DFT results

Crystal  Symmetry  System  Method  Remark  Result  observed
Zr5W3  P4/mmm  -  DFT-LDA  -  average DOS within approximately ±0.2 eV of the Fermi level 1.472 states/eV per atom  -
orthorhombic Ga4AlAsP4  Imm2  -  HSE06 hybrid DFT  -  calculated band gap 2.17 eV  -
rhombohedral Pd4Tl3  R-3  -  r2SCAN meta-GGA  -  average volume per atom 18.8 Å3/atom  -
cubic CoNi5Te8  F-43m  -  LAK  -  average DOS within approximately ±0.4 eV of the Fermi level 0.575 states/eV per atom  -
tetragonal Rb2UO4  I4/mmm  -  r2SCAN meta-GGA  -  orientationally averaged effective hole mass (harmonic average) 2.782 m0  -
triclinic Pt7Ni4  P-1  +2% biaxial strain in the (010) plane  OFR2  -  average DOS within approximately ±0.4 eV of the Fermi level 1.368 states/eV per atom; spin polarization near EF -39.75 %; maximum site-projected spin moment 0.852 Bohr magnetons  -
monoclinic C28H20F4N6  P21/m  at 1.5 GPa  HSE06+D3(BJ)  doubtful: the cell isn't fully relaxed  calculated band gap 0.23 eV  C28H20F4N6 (P21/m) at ambient pressure: optical gap = 0.81 eV (optical charge-transfer band)
tetragonal NbAl2Co  I4/mmm  no spin  rMS-RPBEl  -  average DOS within approximately ±0.4 eV of the Fermi level 1.076 states/eV per atom  -
trigonal WZr3S4Se2Te2  P3m1  -  r2SCAN+D3(BJ)  -  formation energy per atom -1.09 eV/atom  -
tetragonal CdHgO2  I-42d  -  HSE06 hybrid DFT  -  calculated band gap 0.00 eV  -
SnGe4C  Cm  -  MS0  -  calculated band gap 0.00 eV  -
SnGeSi8  Imm2  -1% uniaxial strain along [001]  HSE06 hybrid DFT  -  lattice parameter along the a axis 3.940 angstrom; cell length b 3.940 angstrom; unit cell dimension c 27.64 angstrom; D_calc 3.220 g cm⁻³; nearest-neighbor distance averaged over all atoms 2.386 angstrom; shortest Ge–X distance (X in the first shell) 2.403 angstrom  -